First-principles data

According to PBE+D3(BJ), SiSe2 (Ibam, orthorhombic) (-3.6% [001] uniaxial strain, lateral dimensions fixed) has an avg. NN distance r_NN of 2.288 Å, a shortest Se nearest-neighbour distance of 2.288 Å and a first-shell Se bond distance (max.) of 2.288 Å.
According to DFT-PBE, rhombohedral FeBiO3 (R3c, rhombohedral) has a hole effective mass (harmonic mean over directions) of 3.176 m0 and a largest local spin magnetic moment μ_spin of 3.701 μ_B. In experiments on it, the ordered moment is 3.8 μB (for Fe, approximate).
According to DFT-PBEsol, Cd2SeTe (R-3m, rhombohedral) has a ΔE_f of -0.35 eV atom⁻¹.
According to DFT-PBEsol, CuAu-ordered InGaP2 (P-4m2) has a cell volume per atom of 22.6 Å³ per atom.
At the DFT-r2SCAN level, Na2HgI4 (I-4) (+1% biaxial strain in the (001) plane) shows a unit-cell edge length a of 6.867 Å, a unit cell dimension c of 13.02 Å, a mass per unit volume of 4.080 g cm⁻³, an avg. NN distance r_NN of 2.909 Å, a shortest Na nearest-neighbour distance of 3.064 Å and a first-shell Na bond distance (max.) of 3.093 Å.
At the DFT-r2SCAN level, Co6MgSi6 (P6/mmm, hexagonal) (constrained to the MgCo6Ge6 lattice) shows a computed band gap of 0.00 eV.
At the DFT-r2SCAN level, PdMn (R-3m, rhombohedral) (remark: not the ground state) shows a computed band gap of 0.00 eV. Measurements on PdMn (P4/mmm) find a band gap of 0 eV (metallic, no gap).
According to DFT-PBE, MnCdTe2 (R-3m, rhombohedral) has a net spin moment of 0.00 μ_B/atom.
At the PET-MAD-S 1.6 (machine-learned potential) level, wurtzite AlN (P63mc) shows a bulk elastic modulus of 193 GPa. In the lab, AlN (P63mc) shows a bulk modulus of 202 GPa (wurtzite).
At the SevenNet-l3i5 (machine-learned potential) level, double perovskite InCuCs2Br6 (at p = 1.5 GPa) shows a cell volume per atom of 31.0 Å³ per atom.
At the MACE-MPA-0 (machine-learned potential) level, TaHf2TiO8 (P2, monoclinic) shows an arithmetic mean of the Voigt and Reuss shear moduli of 41.66 GPa, a Hill Young's modulus E_H of 115.1 GPa, a Poisson's ratio (Voigt–Reuss–Hill average) of 0.381, a longitudinal sound velocity v_l (polycrystalline) of 5.420 km/s, a polycrystalline transverse sound velocity of 2.377 km/s and a Debye characteristic temperature from elastic data of 336.4 K.
According to SevenNet-0+D3(BJ) (machine-learned potential), AlInCu2O4 (C2/m, monoclinic) has a lowest zone-center optical phonon frequency (negative if imaginary) of 99.61 cm-1.
According to DFT-r2SCAN, zinc-blende BP has a computed lowest direct bandgap of 3.608 eV. Experiment gives BP (F-43m) a smallest direct gap of 4.25 eV (film, photo- and electroreflectance).
At the DFT-PBEsol level, Mo5B2Si (I4/mcm) (-1.2% biaxial strain in the (001) plane) shows a cell volume per atom of 12.2 Å³ per atom. Measurements on unstrained Mo5B2Si (I4/mcm) find a volume of 12.47 Å³/atom (diffraction).
According to DFT (LDA), SnPbSTe (Pmm2, orthorhombic) (-1.5% (001) biaxial strain) has a computed band gap of 0.00 eV.
At the DFT-r2SCAN level, In3Ga2ScN6 (C2/m, monoclinic) (uniaxial [001] strain of +1%) shows an electron effective mass m* of 0.15 m0.
According to DFT-r2SCAN, Au5Ba (P6/mmm, hexagonal) (uniaxial [1-100] strain of +3%) (remark: doubtful) has a unit cell dimension c of 4.508 Å. Experimentally, unstrained Au5Ba (CaZn5 type, P6/mmm) has a = 5.69, c = 4.54 Å.
According to DFT (LDA), Ni6SbTe2 (I4mm, tetragonal) (+2% biaxial strain parallel to (110), zero out-of-plane strain) (remark: doubtful) has a strain energy E_s of 10.17 meV per atom.
According to DFT-PBEsol, TiSiO4 (F-43m, cubic) has a cell volume per atom of 20.6 Å³ per atom.
At the DFT-PBE level, TiSi (Cmmm) (started as Amm2) (remark: doubtful: it includes the strain energy of another functional's geometry) shows a ΔE_f of -0.52 eV atom⁻¹. In the lab, TiSi (Pnma) shows a formation enthalpy of -159 kJ/mol, or -0.824 eV/atom.
At the DFT (LDA) level, Cu2In (P-3m1, trigonal) (constrained to the AgCu2 lattice) shows an electronic density of states near the Fermi level (within about 0.2 eV) of 0.297 states/eV per atom.
According to DFT-PBEsol, AlYO3 (Imma, orthorhombic) has a unit-cell edge length a of 5.193 Å, a b-axis lattice constant of 7.409 Å, a unit cell dimension c of 5.238 Å, a mass per unit volume of 5.402 g cm⁻³ and an avg. NN distance r_NN of 1.955 Å. In the lab, AlYO3 (Pnma) shows a density of 5.37 g/cm³ (298 K, Ce-activated).
According to DFT-PBEsol, InAgRbCsBr6 (F-43m, cubic) has a unit-cell edge length a of 10.88 Å, a mass per unit volume of 4.740 g cm⁻³ and an avg. NN distance r_NN of 2.928 Å.
According to SevenNet-l3i5 (machine-learned potential), ZnMg3O4 (Cmmm, orthorhombic) has a cell volume per atom of 9.8 Å³ per atom.
At the DFT-PBEsol level, CrTiCN (R3m) shows an electronic density of states near the Fermi level (within about 0.2 eV) of 0.751 states/eV per atom, a mean carrier speed at the Fermi energy of 2.321 10⁵ m/s, a degree of spin polarisation around E_F of 42.76 % and a largest local spin magnetic moment μ_spin of 1.608 μ_B.
At the PET-OMat-S (machine-learned potential) level, NiPdCoFe (Pmmm, orthorhombic) shows a ΔE_f of -0.03 eV atom⁻¹.
According to DFT-r2SCAN, Hf3SiO4 (Imm2) has an electronic density of states near the Fermi level (within about 0.2 eV) of 0.373 states/eV per atom.
At the DFT-PBE level, Ti2NbZrO8 (C222, orthorhombic) shows a ΔE_f of -3.02 eV atom⁻¹.
At the PET-OMAD-S (machine-learned potential) level, Ca2ZnP2 (I4/mmm) (remark: without LO-TO splitting) shows a highest Γ-point phonon frequency of 423 cm-1.
According to DFT-r2SCAN, LiCr3Al8O17 (Cm) has a largest local spin magnetic moment μ_spin of 2.830 μ_B.
At the HSE06@PBE level, a 2D slab of Mo2S3Se (uniaxial Δa/a_0 = -0.75%, with a the shortest lattice vector) shows a computed lowest direct bandgap of 2.177 eV.
At the DFT-PBEsol level, a sheet of GeBi2S4 shows an average two-dimensional elastic modulus E_2D of 85.73 N/m.